Calculations on FeCoNi4 (space group P21/m) with DFT-HSE06 yield a near-Fermi-level density of states (DOS, window half-width ≈ 0.4 eV) of 0.299 states/eV per atom, a spin polarisation near the Fermi level of -26.91 % and a largest local magnetic moment (spin contribution) of 3.356 μ_B.
Calculations on orthorhombic Cu₂Ta (space group Fmmm) with DFT-r2SCAN yield a near-Fermi-level density of states (DOS, window half-width ≈ 0.4 eV) of 0.716 states/eV per atom.
With PET-MAD-S 1.6 (machine-learned potential), we obtain for InAl3SbAs3 (space group P3m1) a mean atomic volume of 25.8 A^3/atom.
With CHGNet 0.3.0 (machine-learned potential), we obtain for tetragonal Al₅CoNi₃Pt (space group I4mm) (-1.5% biaxial strain in the (001) plane) an elastic strain energy of 1.704 meV/atom and a mean in-plane normal stress in the tension-positive convention of -1.386 GPa.
With MN12-SX, we obtain for hexagonal C₂MoTa (space group P6̄m2) a theoretical band gap of 0.00 eV.
Calculations on stannite-type Cu₂HgS₄Sn with DFT-r2SCAN yield a unit cell dimension a of 5.589 angstrom, a cell length c of 10.93 angstrom, a mass per unit volume of 5.590 g/cm^3 and a mean nearest-neighbour (NN) spacing of 2.358 angstrom. Experiment gives Cu2HgS4Sn (I-42m) a = 5.58, c = 10.86 Å (single crystal, 296 K, single-crystal XRD) and a density of 5.56 g/cm³ (tetragonal).
With PET-OMat-S (machine-learned potential), we obtain for monoclinic Ag₂Co₈Ni (space group C2/m) a bulk modulus K of 162 GPa.
Calculations on orthorhombic LaMnRh₂Y (space group Imm2) with optPBE-vdW yield a near-Fermi-level density of states (DOS, window half-width ≈ 0.4 eV) of 0.814 states/eV per atom, a spin polarisation near the Fermi level of -27.19 % and a largest local magnetic moment (spin contribution) of 3.534 μ_B.